Calculated properties

carbon solute at the Σ9 (221)[11̄0] coincidence-site-lattice symmetric tilt boundary in bcc molybdenum (one solute atom per 0.89 nm²) was studied in PBEsol (remark: only its sign in r2SCAN was checked against measurements), where its Rice-Wang strengthening energy per solute atom (positive = strengthening, negative = embrittling), solute left at its as-cleaved site equals 0.64 eV.
Within ωB97M-V on a saddle from the learned potential OrbMol-v2, the gas-phase ligand exchange Rh(hfac)(CO)2 + Al(CH3)3 → Rh(CH3)(CO)2 + Al(hfac)(CH3)2 (hfac: hexafluoroacetylacetonate) (remark: not checked against measurements; DFT didn't confirm this saddle) is found to have a saddle-point electronic energy relative to the reactant asymptote on the singlet PES (step 2 of 2) of -77.3 kJ mol⁻¹.
aqueous Si-C bond breaking with water as the reactant (Si(OH)₂F-CH₂SiH₃ cluster for SiC or SiCO) (3 further explicit waters, in pure water, associative path) was studied in ωB97M-V/SMD//B3LYP-D4 (remark: this method missed its lab check), where its contribution of the gas-phase electronic energy to Δ‡G at T = 25 °C equals 133.0 kJ mol⁻¹, its continuum solvation contribution to the Gibbs energy of activation at 25 °C equals -8.8 kJ mol⁻¹, its ΔZPE‡ at 25 °C equals -0.4 kJ mol⁻¹, its thermal contribution to the activation enthalpy (excluding zero-point energy) at 25 °C equals -3.5 kJ mol⁻¹ and its entropy term (-TΔS) of the free energy barrier at 25 °C equals 51.5 kJ mol⁻¹.
The etch step Cl2(g) → Cl (held as an anion, near the surface but with no covalent bond to it) + Cl (on the site's own Ge and its neighbour Ge), with the surface's Ge-Ge parted (the first reaction of Cl2 near the Ge-Ge back bond of (*Ge)2(*GeCl)GeCl) on Ge(100)-(2×1) surface with every surface dimer terminated by one Cl per atom (1.28 nm² cell) was studied in HSE06-D3(BJ)//r2SCAN+rVV10 (remark: not checked against measurements), where its E_ads of the reactant prior to reaction (more negative = stronger binding) equals -0.20 eV and its ΔE from the separated reactants to the product equals 0.08 eV.
O_i in a-InGaZnO₄ (at a site where it rests at charge 0 as a peroxide ion, with O bonded to Ga at 1.95 Å, Ga at 2.16 Å, and O bonded to Zn at 1.99 Å, Ga at 2.03 Å, Fermi level at the conduction band minimum, against ½O2) was studied in HSE06 (relaxed in HSE06) (remark: a learned potential made the glass; not checked against measurements, and a related check on crystals missed; one site in one model), where its formation energy at charge 0 equals 0.45 eV.
interstitial Ru in amorphous Ta₃₉Al₁₄N₄₇ (relaxed from the largest voids, mean over sites) was studied in RPBE on r2SCAN geometries (remark: not checked against measurements; a learned potential made the glass), where its dissolution energy relative to bulk Ru equals 1.60 eV.
Within ωB97M-V//ωB97X-D3(BJ), the gas-phase dissociative electron attachment e⁻ + nPrCHO → CH3CH2CHCHO + H⁻ (parent molecule: butanal) (remark: not checked against measurements) is found to have a thermochemical threshold at 0 K of 3.02 eV.
Within collision-limit rate theory on CCSD(T)//ωB97X-D3(BJ), the ligand redistribution ZrF₄(g) + AlI₃(g) → ZrF₃I(g) + AlFI₂(g) (remark: not checked against measurements; no saddle was found, and the real rate may be far lower; the pair may be trapped as a complex) is found to have a log10 of an upper limit on the rate constant (cm³ molecule⁻¹ s⁻¹) at 100 °C in the high-pressure limit of -9.7, a log10 of an upper limit on the rate constant (cm³ molecule⁻¹ s⁻¹) at 200 °C in the high-pressure limit of -9.7, a log10 of an upper limit on the rate constant (cm³ molecule⁻¹ s⁻¹) at 300 °C in the high-pressure limit of -9.6 and a log10 of an upper limit on the rate constant (cm³ molecule⁻¹ s⁻¹) at 400 °C in the high-pressure limit of -9.6.
Within r2SCAN-D4//ωB97X-D3(BJ), the ReF₅ + SiH₃F abstraction channel of the gas-phase ReF₆ + SiH₃ reaction (remark: the same calculation in ωB97M-V missed its lab check on transition metals' reaction enthalpies; strong spin-orbit coupling is left out) is found to have a ΔrH(298 K) of -193.8 kJ mol⁻¹.
Arsenic in an interstitial position in trigonal Te was studied in HSE06 (remark: a lower state may be missing; a further charge may be stable; this method missed its lab check), where its lower end of the stable charge-state range equals -1 e.
the gas-phase dissociative ionization e⁻ + InMe2(hfac) → InMe2⁺ + hfac + 2 e⁻ (hfac: hexafluoroacetylacetonato) was studied in B2GP-PLYP-D3(BJ)//ωB97X-D3(BJ) (remark: not checked against measurements), where its thermochemical threshold at 0 K equals 10.43 eV.
the perovskite polymorph of PbTiO₃ ((001) film at 0% biaxial strain, space group Amm2, pseudocubic axes a ≤ b, single domain at 0 K and fixed strain) was studied in PBEsol (remark: the same calculation in r2SCAN+rVV10 missed its lab check; functionals disagree over twofold along one direction; the cell is polar, so this may be a frozen ferroelectric's response), where its orientationally averaged static dielectric constant equals 290, its static k value in the film thickness direction equals 331, its static dielectric tensor component εaa equals 269, its static permittivity in the b direction equals 269 and its static dielectric tensor component εcc equals 331.
Within ωB97M-V//r2SCAN+rVV10, the reaction Zr* + 4 F* + 3 SiCl4(g) → ZrFCl3(g) + 3 SiFCl3(g) at the added Zr atom (originally bonded to 6 F) on β-ZrF₄(100) with one additional formula unit of ZrF₄ (1.54 nm² cell) (remark: r2SCAN+rVV10 missed its lab check on which materials etch) is found to have an overall reaction energy per atom removed of 1.14 eV.
the production of O₂CH⁻ plus TaCl₄ by dissociative attachment of a free electron to vapor-phase TaCl₄(O₂CH) was studied in ωB97M-V//ωB97X-D3(BJ) (remark: not checked against measurements), where its thermochemical threshold at 0 K equals 0.72 eV.
Within optB88-vdW//PBE0-D3(BJ), the gas-phase reaction Al(EtCp)Cl2 → Al(EtCp)Cl + Cl (remark: not checked against measurements) is found to have a ΔrH(298 K) of 451.0 kJ mol⁻¹.
Within HSE06, a Si dangling bond (backed by three Si) near the interface of HfO2/nitrided SiO2 on Si(001) (1.1 Å into the Si from interface 1, the upper (001) face of Si against SiO2, Fermi level at the VBM of Si, against H2 molecules) (remark: one site in one model; not checked against measurements) is found to have a formation energy relative to the H-passivated site (q = +1) of 0.31 eV, a formation energy relative to the H-passivated site (q = 0) of 0.71 eV and a formation energy relative to the H-passivated site (q = -1) of 1.44 eV.
Within r2SCAN+rVV10, Rh3/Pt(111) (lowest form found, unreacted with the surface) (remark: this method missed its lab check; includes a change of the slab's own moment; the program warned about an electronic state) is found to have an average adatom–adatom binding energy per atom of the cluster, isolated-adatom reference (positive = attractive) of 0.55 eV, an energy to remove one atom from the cluster as an isolated adatom of 0.94 eV, a ΔE per atom relative to bulk metal of 1.07 eV and an E_bind per atom, free-atom reference (positive = stable) of 4.72 eV.
Within ωB97M-V/SMD//B3LYP-D4, the H₂O + Ge(OH)(GeH₃)(SiH₃)₂ reaction yielding Ge(OH)₂(GeH₃)(SiH₃) + SiH₄ in water (undissociated molecules at 1 mol/L in pure water, no explicit solvent) (remark: checked against only a few measurements) is found to have a ΔG of reaction (25 °C) of -28.4 kJ mol⁻¹ and a ΔE_rxn (electronic) of -10.7 kJ mol⁻¹.
gaseous Al(MeCp) (name: (methylcyclopentadienyl)aluminium) was studied in ωB97M-V//ωB97X-D3(BJ), where its ΔE_relax (cation, neutral geometry → cation geometry) equals -0.36 eV.
the gas-phase ligand exchange B(CH3)3 + AlH3 → BH(CH3)2 + AlH2(CH3) was studied in ωB97X-D3(BJ), where its ΔS_rxn at 298 K and 1 bar equals 33.2 J/(mol K) and its ZPE correction to ΔH_rxn equals 2.9 kJ mol⁻¹.
Rh(acetylacetonato)2 on (111)-oriented Rh with predeposited Si at an areal density of 15.9 atoms/nm² (1.57 nm² cell, acac: acetylacetonate) was studied in r2SCAN+rVV10//rev-vdW-DF2 (remark: the same calculation in rev-vdW-DF2 missed its lab check on clean surfaces; the slab's lower magnetic state isn't used; it binds differently on the clean surface), where its shift in adsorption energy vs. the clean surface (positive if weaker) equals -0.98 eV.
Within r2SCAN, SrAu5 (P6/mmm) (r2SCAN structure) is found to have a resistivity–mean free path product for transport along a, constant-λ approximation of 17.2 ×10⁻¹⁶ Ω m², a c-axis ρ₀λ figure of merit in the constant-mean-free-path approximation of 8.63 ×10⁻¹⁶ Ω m² and a resistivity times electron mean free path (same λ for all states, from the directional mean of the conductivity) of 12.9 ×10⁻¹⁶ Ω m².
Within detailed balance with unit sticking on r2SCAN+rVV10//rev-vdW-DF2, Ru(C6H6)(chd) adsorbed on Ru(10-15) (chd: 1,3-cyclohexadiene) (remark: the same calculation in rev-vdW-DF2 missed its lab check on binding energies; some starts fell apart, so it may be short-lived) is found to have a log₁₀ of the desorption rate coefficient in s⁻¹ at 200 °C of -32.3, a log₁₀ of the desorption rate coefficient in s⁻¹ at 300 °C of -23.5 and a log₁₀ of the desorption rate coefficient in s⁻¹ at 400 °C of -17.3.
Within LC-ωPBE-D3(BJ)/SMD//B3LYP-D4, Ge-Ge bond cleavage by HF in the germanium cluster model GeH(GeH₃)F-GeH₃ in water (3 further explicit waters, etchant at 1 mol/L, associative path) (remark: this method missed its lab check; in ωB97M-V/SMD it lies below a neighboring minimum, so is no barrier from that side) is found to have a ΔG‡(TS1) relative to separated reactants (Ge–F formation + 2 H transfers, 25 °C) of 41.9 kJ mol⁻¹, a ΔG(separated reactants → TS2) for Ge–Ge bond cleavage at 25 °C of 158.5 kJ mol⁻¹ and a Gibbs free energy of TS3 (2 H transfers) relative to the separated reactants at 25 °C of 158.9 kJ mol⁻¹.
Within r2SCAN, a germanium–gallium defect pair (Ge_Si–Ga_Si) in α-quartz SiO₂ (P3₂21) (charge -1) (remark: such values missed their lab check) is found to have an O 1s EB(defective) − EB(pristine) in the initial-state picture for an atom 0.8 Å from the defect centre of -1.47 eV, an O 1s EB(defective) − EB(pristine) in the initial-state picture for an atom 2.3 Å from the defect centre of -0.73 eV, an O 1s EB(defective) − EB(pristine) in the initial-state picture for an atom 2.4 Å from the defect centre of -1.82 eV, an O 1s EB(defective) − EB(pristine) in the initial-state picture for an atom 2.7 Å from the defect centre of -1.87 eV, an O 1s EB(defective) − EB(pristine) in the initial-state picture for an atom 2.8 Å from the defect centre of -0.73 eV and an initial-state O 1s core-level binding-energy shift relative to the perfect crystal (single atom 3.0 Å from the defect center, lower value of the 2 inequivalent sites at that distance) of -1.84 eV.
Within PBE0-D3(BJ)//ωB97X-D3(BJ), the ligand redistribution Al(CH₃)₂Cl(g) + Zn(C₂H₅)₂(g) → Al(C₂H₅)(CH₃)Cl(g) + Zn(C₂H₅)(CH₃)(g) (remark: not checked against measurements) is found to have a ΔrH(298 K) of -3.5 kJ mol⁻¹.
In experiments on PtSi (Pnma), the work function is 5.4 eV (300 K). the PtSi (011) surface (Pnma) (outer planes as cut: Si2/Si2/Pt2/Pt2 at depths of 0.0/1.0/1.9/2.2 Å, axes: 5.7 × 3.6 × 6.0 Å) was studied in RPBE//rev-vdW-DF2 (remark: not checked against measurements; the surface reconstructs far from this termination), where its work function Φ equals 4.20 eV.
Within r2SCAN on r2SCAN+rVV10 geometries, the adsorbed product of the step RuCp2 → Ru(C5H5)* + C5H5* on pristine Cu(111) (coverage 1.14 per nm²) (remark: the product may have lower forms) is found to have a post-adsorption work function φ of 3.80 eV.
Within HSE06, N on O's site in amorphous In-Ga oxide (In:Ga = 1:1) (mean over 3 sites with 2 In + 1 Ga around the replaced O) (remark: a learned potential made the glass; not checked against measurements, and a related check on crystals missed; the RPA puts such levels lower in energy) is found to have a (+1/-1) transition level below the conduction band of 0.91 eV.
Experiment gives SrAg2Si2 (I4/mmm) a = 4.38, c = 10.48 Å. Within RPBE, SrAg₂Si₂ (I4/mmm) is found to have a lattice parameter a of 4.4664 Å and a cell parameter along the c axis of 10.6416 Å.
Within optB88-vdW//PBE0-D3(BJ), the gas-phase reaction Al(CH3)ClF → AlCl + CH3F (remark: the same calculation in ωB97M-V missed its lab check on main-group barriers) is found to have an activation enthalpy at 298 K (one step) of 385.4 kJ mol⁻¹.
Bi-doped Si (Fd-3m, 2.3×10²⁰ cm⁻³, 0.463 at.% substitutional Bi) (periodic array of neutral dopants, at the undoped r2SCAN lattice, no spin-orbit coupling) was studied in r2SCAN (remark: not checked against measurements), where its EV(doped) − EV(undoped) with the host cores aligned equals -0.010 eV, its spectral weight retained by the valence band edge equals 100 %, its Bi share of the VB edge equals 0.8 %, its ΔEC on doping (host-core aligned) equals -0.030 eV, its unfolded weight at the conduction band edge Ec equals 97 % and its bismuth character of the conduction band edge equals 2.1 %.